Simulation summary

Li3PS4 [I-42m]; r2SCAN; formation enthalpy -1.10 eV per atom
K2MgSnTe4 [#121]; LDA; formation enthalpy -0.75 eV per atom
MgInSiN3 [#9]; PBEsol+D3 (remark: doubtful: it includes the strain energy of another functional's geometry); formation enthalpy -0.90 eV per atom
SrPtIn [P-62m]; r2SCAN; formation enthalpy -0.85 eV per atom
Ti3Pt2PdZn2Al [Amm2]; PBEsol; formation enthalpy -0.74 eV per atom
LaNi2AsN [Cmcm]; MACE-MPA-0 (machine-learned potential); formation enthalpy -0.78 eV per atom
HfP2O6F2 [#164], 2D form, 1L nanosheet; r2SCAN+D3(BJ); formation enthalpy -2.95 eV per atom
BaGe3 [I4/mmm]; PBEsol; formation enthalpy -0.39 eV per atom
VSnO2 [R-3m]; PBEsol; formation enthalpy -1.69 eV per atom
Pt3Ag2 [#164]; SOGGA (remark: doubtful: it includes the strain energy of another functional's geometry); formation enthalpy 0.01 eV per atom
CoCrS2Br2 [#11], 2D form, 1L nanosheet; rev-vdW-DF2; formation enthalpy -0.69 eV per atom
CuAl2-type FeGe2; HSE06 (remark: doubtful: it includes the strain energy of another functional's geometry); formation enthalpy 0.12 eV per atom
SrMgHfPt2 [I-4m2]; HSE06 (remark: doubtful: it includes the strain energy of another functional's geometry); formation enthalpy -0.88 eV per atom
ordered Al0.5Ga0.5Se [#8]; rVV10 (remark: doubtful: it relaxed to a cell whose proportions differ from the given one's by over 8%); formation enthalpy -0.66 eV per atom
HfZr2Se3Te3 [#8]; PET-MAD-S 1.6 (machine-learned potential) (remark: doubtful: it includes the strain energy of another functional's geometry); formation enthalpy -1.30 eV per atom
ScTiAs2 [#12]; PBEsol; formation enthalpy -1.15 eV per atom
LaZnNiGe2 [#119]; HSE06 (remark: doubtful: it includes the strain energy of another functional's geometry); formation enthalpy -0.67 eV per atom
MgTiO3 perovskite [#62]; r2SCAN; formation enthalpy -3.21 eV per atom; vs measured: MgTiO3 (R-3): formation enthalpy = -1570 kJ/mol, or -3.26 eV/atom (298 K, Kubaschewski's thermochemical tables)
Li4Pb2SnGeS4Se4 [#3]; PBEsol; formation enthalpy -0.77 eV per atom
Pb4CdTe5 [C2/m]; r2SCAN; formation enthalpy -0.48 eV per atom
CuGa2AsSe2 [#36]; PBEsol; formation enthalpy -0.33 eV per atom
SrPbTi6O14 [#6]; MACE-MPA-0+D3(BJ) (machine-learned potential); formation enthalpy -3.10 eV per atom
Y4Zr4Bi3Sb [Amm2]; r2SCAN; formation enthalpy -0.76 eV per atom
Hf3Zr2TiGe3 [Amm2]; SG4 (remark: doubtful: it includes the strain energy of another functional's geometry); formation enthalpy -0.74 eV per atom
Ga4P3Sb [I-42m]; r2SCAN (remark: doubtful: it includes the strain energy of another functional's geometry); formation enthalpy -0.40 eV per atom
AgInS2 [Pmn21]; PET-OMat-S (machine-learned potential); formation enthalpy -0.38 eV per atom
Na2Li2HfO4 [#12]; PBEsol; formation enthalpy -2.42 eV per atom
Mg7Sn [#139]; vdW-DF-cx (remark: doubtful: it includes the strain energy of another functional's geometry); formation enthalpy -0.07 eV per atom
Be3ZnTe4 [#215]; PBEsol; formation enthalpy -0.34 eV per atom
ordered Mg0.2Cd0.8S [#82]; PET-OMat-S (machine-learned potential); formation enthalpy -0.80 eV per atom
Zn4Sn3SiP8 [#5]; HSE06; formation enthalpy -0.27 eV per atom
Zr2Hf4SeS [#38]; LDA (remark: doubtful: it includes the strain energy of another functional's geometry); formation enthalpy -0.80 eV per atom